Compound & Space group & Case & expt. & Functional & Remark & Volume [A^3/atom] \\
\hline
CsKLi$_{2}$Te$_{2}$ & No. 99 & - & - & DFT (r2SCAN) & - & 33.6 \\
Pt7Pd & Fm-3m & - & - & DFT (r2SCAN) & - & 15.2 \\
RbK3Po2 & P-4m2 & - & - & PET-MAD-S 1.6 (machine-learned potential) & - & 49.8 \\
Mg2PtPd & I4/mmm & - & - & DFT (r2SCAN) & - & 15.5 \\
As$_{3}$GaIn$_{3}$Sb & No. 6 & - & - & PET-MAD-S 1.6 (machine-learned potential) & - & 28.5 \\
AuKS & No. 62 & - & AuKS (Cmcm): volume = 26.89 Å³/atom (diffraction) & PET-OMAD-S (machine-learned potential) & - & 30.7 \\
BCo & No. 63 & - & BCo (Pnma): volume = 7.86 Å³/atom (diffraction) & hybrid DFT (HSE06) & - & 7.5 \\
Ag$_{2}$RuSc$_{3}$ & No. 123 & uniaxial strain ε = +2% along [001] & - & LAK & - & 20.0 \\
AgCuHgSiTe$_{4}$ & No. 82 & - & - & DFT (PBEsol) & - & 28.9 \\
TiSi4C5 & I-4 & +1.2% biaxial strain in the (001) plane & - & DFT (PBEsol) & - & 11.0 \\
Hf$_{2}$Te$_{6}$Ti & No. 164 & - & - & r2SCAN+D3(BJ) & - & 29.5 \\
RuZn$_{2}$ & No. 123 & - & - & vdW-DF3-opt1 & - & 16.6 \\
La$_{2}$NiRh$_{3}$ & No. 166 & - & - & optB86b-vdW & - & 17.9 \\
AlRbSi & No. 187 & - & - & optB88-vdW & - & 30.6 \\
Li$_{2}$NaP$_{2}$Y & No. 164 & - & - & DFT-LDA & - & 16.6 \\
BiSb & R3m & - & - & DFT (r2SCAN) & - & 34.2 \\
AlCuO$_{6}$Sn$_{2}$ & No. 146 & at 8 GPa & - & SevenNet-0 (machine-learned potential) & - & 10.8 \\
chalcopyrite AlCuS$_{2}$ & - & uniaxial strain ε = +1% along [001] & unstrained AlCuS2 (I-42d): volume = 18.57 Å³/atom (diffraction) & DFT (r2SCAN) & - & 18.4 \\
S$_{5}$Sn$_{6}$Te & No. 12 & - & - & DFT (r2SCAN) & - & 26.1 \\
GaGeTaZn & No. 119 & - & - & MACE-MPA-0 (machine-learned potential) & - & 15.5 \\
Si$_{4}$Ti$_{3}$Zr & No. 8 & - & - & r2SCAN+D3(BJ) & - & 15.3 \\
I$_{2}$Pb$_{2}$Te & No. 166 & - & - & DFT-LDA & - & 36.4 \\
NiAs-type BaO & No. 194 & - & - & WC & - & 20.1 \\
AsPSc$_{2}$Se$_{8}$ & No. 1 & - & - & vdW-DF-cx & - & 25.3 \\
BiPSc$_{2}$ & No. 194 & +1.5% isotropic strain within the (11$\bar{2}$0) plane & - & r2SCAN+SOC & - & 22.9 \\
Cl$_{4}$CsK$_{3}$ & No. 65 & - & - & HISS+SOC & - & 34.3 \\
GaOSr$_{3}$ & No. 221 & - & - & PET-OMAD-S (machine-learned potential) & - & 26.1 \\
B2NP & Pmc21 & -3.6% biaxial strain in the (100) plane & - & PET-OMAD-S (machine-learned potential) & - & 8.1 \\
Zr$_2$Te$_4$SeS & No. 6 & - & - & HSE06+D3(BJ) & doubtful: the cells may differ in a second way, such as a distortion that only some of them made, so their differences needn't come from the stated change & 24.8 \\
Au$_{2}$CuZn & No. 123 & - & - & DFT (r2SCAN) & - & 15.0 \\
Ag$_{3}$CdPt$_{6}$ & No. 6 & +0.75% isotropic strain within the (010) plane & - & PET-OMAD-S (machine-learned potential) & - & 15.8 \\
Mo$_{3}$Nb$_{2}$ & No. 166 & at 6 GPa & - & DFT-LDA & - & 15.4 \\